First-principles data

When Nb7Sn [I4/mmm] is calculated with MS1, the volume per atom is 18.3 Å^3/atom.

When FeIr3 [Pm-3m] is calculated with PET-OMat-S (machine-learned potential), the volume per atom is 13.9 Å^3/atom.

We ran PET-OMAD-S (machine-learned potential) on PbO [Fm-3m] and found that its volume per atom is 17.4 Å^3/atom. Experiment gives PbO (P4/nmm) a volume of 19.83 Å³/atom (295 K, diffraction).

When InGa2Al3N6 [P3m1] is calculated with SevenNet-0 (machine-learned potential), the volume per atom is 11.8 Å^3/atom.